Calculated properties

## face-centered cubic La
PBEsol results
average volume per atom: 33.7 Å³ per atom
experimental value: volume = 37.03 Å³/atom (diffraction)